First-principles data

Within DFT-r2SCAN, Ag$_{5}$Ge (#155) is found to have a wavenumber of the lowest-lying optical phonon at the Brillouin zone centre (negative if imaginary) of 52.50 cm^-1.

Nb$_{2}$CS$_{2}$ (#166) (-0.8% [11-20] uniaxial strain) was studied in r²SCAN+D3(BJ), where its mean density of states in a window of roughly ±0.2 eV centred on E$_{F}$ equals 0.304 states/eV per atom, its strain energy per atom equals 0.827 meV per atom and its uniaxial stress (+ tensile, − compressive) equals -2.145 GPa.

BaBe2ZnB2O6F2 (P-3) was studied in DFT-r2SCAN (remark: doubtful), where its hole effective mass (harmonic mean over directions) equals 2.156 m_0.

PtIn$_{2}$GeO$_{6}$ (#146) (+1.2% [0001] uniaxial strain) was studied in vdW-DF2, where its strain energy per atom equals 0.374 meV per atom and its uniaxial stress (+ tensile, − compressive) equals 0.874 GPa.

Within DFT-HSE06, Si$_{2}$GeC$_{3}$ (#8) ((100) in-plane biaxial strain of -0.8%) is found to have a calculated E$_{gap}$ of 2.50 eV.

Within DFT-HSE06, TiTaCo$_{5}$Pt (#25) is found to have a wavenumber of the lowest-lying optical phonon at the Brillouin zone centre (negative if imaginary) of 124.4 cm^-1.

UNi$_{4}$Al (#216) was studied in HISS, where its mean density of states in a window of roughly ±0.2 eV centred on E$_{F}$ equals 0.582 states/eV per atom.

Ga$_{2}$Al$_{2}$AsSb$_{3}$ (#42) (Amm2 configuration) was studied in PET-OMAD-S (machine-learned potential), where its formation energy per atom equals -0.17 eV atom⁻¹.

C$_{26}$H$_{17}$F$_{2}$NO$_{4}$ (#2) was studied in rVV10, where its volume per atom equals 9.7 Å³ per atom. Measurements on it find a volume of 10.11 Å³/atom (173 K, diffraction).

zinc germanium phosphide (#39) was studied in B1WC, where its calculated E$_{gap}$ equals 0.94 eV. When ZnGeP2 (chalcopyrite, I-42d) is measured, the band gap is 2.2 eV (0 K, direct).

Within rigid-ion Morse (force field), CaMgSn2O6 (Pmn21) is found to have a modulus of rigidity (Hill average) of 92.26 GPa, a modulus of elasticity (Hill average) of 232.3 GPa, a VRH Poisson's ratio of 0.259, an aggregate compressional wave velocity V$_{P}$ of 7.096 km/s, a v$_{t}$ (polycrystal) of 4.046 km/s and a Debye characteristic temperature from elastic data of 589.4 K.

TiAu$_{6}$Zn (#123) was studied in DFT-r2SCAN (remark: doubtful: it relaxed to a cell whose proportions differ from the given one's by over 8%), where its net spin moment equals 0.22 μ_B/atom.

Within TM, Nb$_{4}$InGaC$_{2}$ (#187) ((0001) in-plane biaxial strain of -0.8%) is found to have a mean density of states in a window of roughly ±0.2 eV centred on E$_{F}$ of 0.434 states/eV per atom.

Within DFT-PBEsol, InNbP2O8 (C2/m) (at 6 GPa) is found to have a volume per atom of 12.9 Å³ per atom.

Within DFT-PBEsol, Hf$_{3}$Co$_{4}$Al (#166) is found to have a bulk modulus of 172 GPa.

Ta5C3As2 (R-3m) (on the lattice of Ta5C3P2) was studied in optB88-vdW, where its mean density of states in a window of roughly ±0.2 eV centred on E$_{F}$ equals 0.392 states/eV per atom.

MnCo$_{2}$Tl$_{3}$ (#123) was studied in DFT-PBEsol (remark: without LO-TO splitting), where its ω$_{max}$(Γ) equals 172 cm^-1.

Within DFT-PBEsol, InTi$_{4}$NiSe$_{8}$ (#216) is found to have a crystallographic density D$_{x}$ of 5.637 g/cm3, an average distance from each atom to its closest neighbor of 2.438 Å, an a-axis length of 10.55 Å and an average Ti-site bond length (6 nearest neighbors) of 2.589 Å.

Within mBEEF, LuAlTa$_{2}$N$_{4}$O$_{2}$ (#42) (remark: doubtful: the gap is so narrow that the bands may be crossed or inverted) is found to have a calculated E$_{gap}$ of 0.06 eV.

Tl$_{2}$AsGeH (#11) was studied in r²SCAN+rVV10, where its mean density of states in a window of roughly ±0.2 eV centred on E$_{F}$ equals 0.183 states/eV per atom.

Ti$_{2}$Cu$_{2}$WRu$_{3}$ (#99) was studied in r²SCAN+SOC, where its formation energy per atom equals -0.11 eV atom⁻¹.

Within vdW-DF3-opt2, Hf$_{2}$Ni$_{2}$Zn$_{3}$ (#12) is found to have a mean density of states in a window of roughly ±0.2 eV centred on E$_{F}$ of 0.569 states/eV per atom.

Within DFT-r2SCAN, HgZn3SSe3 (Cm) (+2.4% biaxial strain in the (001) plane, other dimensions held) is found to have an average distance from each atom to its closest neighbor of 2.464 Å, a minimum first-shell distance around Zn of 2.374 Å and a longest Zn–X distance (X = first-shell neighbor) of 2.519 Å.

Sn4Pb (P-3m1) was studied in DFT (LDA), where its mean density of states in a window of roughly ±0.2 eV centred on E$_{F}$ equals 0.526 states/eV per atom.